Simulation summary

YTiSb (P4/nmm) by DFT (r2SCAN) -> states at Fermi level with spin-orbit coupling 0.62 per eV per atom
CuAu-type In0.5Ga0.5P by GW (G0W0 from r2SCAN) -> computed least direct gap 1.84 eV, quasiparticle weight at valence top 0.77, quasiparticle weight at conduction bottom 0.79, computed band gap with spin-orbit coupling 1.81 eV, computed least direct gap with spin-orbit coupling 1.81 eV; vs lab value: In0.5Ga0.5P (alloy, F-43m): band gap = 1.9 eV (298 K, direct, random alloy (disordered Ga/In)); In0.5Ga0.5P (alloy, F-43m): band gap = 1.9 eV (295 K)